Computed values

[PBEsol] SnP3 (tin triphosphide) [Pmm2], keeping the SnAs3 lattice: mean nearest-neighbor separation = 2.543 Å, mean first-shell distance at the P site = 2.770 Å
[HSE06] Ba4SiP [P4/mmm] (remark: without LO-TO splitting): highest Γ-point phonon frequency = 212 cm⁻¹
[PBEsol] CdAgSeF [P4/nmm]: atomic volume = 17.2 A^3/atom
[MACE-MPA-0 (machine-learned potential)] Mg2Sc6C [Fm-3m]: lowest optical-branch frequency at the BZ center (negative for an imaginary mode) = 57.98 cm⁻¹
[PBEsol] Mg6SiSn [Amm2]: average DOS within approximately ±0.2 eV of the Fermi level = 0.361 states/eV per atom
[HSE06] Ta2GeP [Pc]: theoretical band gap = 0.00 eV
[PET-OMAD-S (machine-learned potential)] Ga5PAs4 [I-4]: B0 = 66 GPa
[HSE06] HfZrV2Si2 [I4mm]: atomic volume = 16.0 A^3/atom
[PBEsol] Ga2PAs [P3m1], biaxially strained by -1% in the (0001) plane: theoretical smallest valence-to-conduction band gap at the same k-point = 0.954 eV [measured: GaP0.5As0.5 (alloy, F-43m): smallest direct gap 2.04 eV (polycrystal, 1e+17 carriers per cm³, 300 K, electroreflectance)]
[HSE06] ScIn3GaN5 [R3m], -2.25% biaxial strain in the (0001) plane: theoretical smallest valence-to-conduction band gap at the same k-point = 1.486 eV, E(ε) − E(0) = 14.54 meV per atom, average in-plane stress (σxx + σyy)/2 (tensile > 0) = -7.374 GPa
[r2SCAN+D3(BJ)] IrCrSe [Cmcm], keeping the CrIrTe lattice: lowest optical-branch frequency at the BZ center (negative for an imaginary mode) = 84.31 cm⁻¹
[vdW-DF3-opt1] YScO3 (yttrium orthoscandate) [Imma], external pressure of 10 GPa: atomic volume = 11.7 A^3/atom
[HSE06] Si2Ge3C [Imm2], external pressure of 10 GPa: lowest optical-branch frequency at the BZ center (negative for an imaginary mode) = 87.62 cm⁻¹
[HSE06] V5Ru [Cmmm], -0.75% biaxial strain in the (100) plane: atomic volume = 12.9 A^3/atom
[r²SCAN] CdPt4Ba [F-43m], biaxially strained by -2% in the (001) plane: lowest optical-branch frequency at the BZ center (negative for an imaginary mode) = 57.43 cm⁻¹
[r²SCAN] Bi2Mg3CaN6 [P1] (remark: without LO-TO splitting): highest Γ-point phonon frequency = 664 cm⁻¹
[r²SCAN] Sc2La2Si2N [I4/mmm]: theoretical band gap = 0.00 eV
[HSE06] ZnIn2S2Se2 [P1], at 6 GPa: a-axis length = 5.389 Å, unit-cell parameter b = 5.433 Å, lattice constant c = 6.678 Å, theoretical density = 5.347 g/cm3, mean nearest-neighbor separation = 2.378 Å, distance from selenium to the closest atom in its first coordination shell = 2.420 Å
[PBEsol] Ir3Cr [Pm-3m], +1.5% (110) biaxial strain, out-of-plane dimension fixed (remark: without LO-TO splitting): highest Γ-point phonon frequency = 182 cm⁻¹
[HSE06] ZnAu2LaSi [I-4m2]: average DOS within approximately ±0.2 eV of the Fermi level = 0.336 states/eV per atom
[HISS] AuGaSTe [I212121]: theoretical band gap = 1.00 eV
[r²SCAN] Ni2CuAl [P4/mmm]: formation energy = -0.39 eV per atom [measured: Ni2CuAl (alloy, Pm-3m): formation enthalpy -155.6 kJ/mol (high-temperature direct reaction calorimetry)]
[SCAN] HgCu2SiSe4 [I-42m], biaxially strained by -4.5% in the (001) plane: theoretical band gap = 0.45 eV
[r2SCAN+D3(BJ)] Hf2GeS4Se2 [Cm]: lowest optical-branch frequency at the BZ center (negative for an imaginary mode) = 57.45 cm⁻¹
[HSE06] CuLi4NI2 [Immm]: theoretical band gap = 2.48 eV
[PBEsol] NiRu2Sc3 [P4/mmm]: formation energy = -0.55 eV per atom
[r²SCAN] AuCu4Sc [F-43m]: average DOS within approximately ±0.2 eV of the Fermi level = 0.573 states/eV per atom
[r²SCAN] ZnHg2Te3 [Imm2]: lowest optical-branch frequency at the BZ center (negative for an imaginary mode) = 21.40 cm⁻¹, average κL at 300 K = 1.189 W m-1 K-1, isotropic average of the lattice thermal conductivity tensor at 300 K in the absence of isotopic disorder = 1.193 W m-1 K-1
[PET-OMAD-S (machine-learned potential)] Ga3Mg6Si2Ge [C2]: atomic volume = 19.2 A^3/atom
[r2SCAN+D3(BJ)] SnBaO2 [Pmmn] (remark: doubtful): conduction-band effective mass = 0.95 mₑ
[WC] In2SbP [P-4m2]: atomic volume = 29.8 A^3/atom
[PBEsol] Cr3V [Immm]: lowest optical-branch frequency at the BZ center (negative for an imaginary mode) = 231.4 cm⁻¹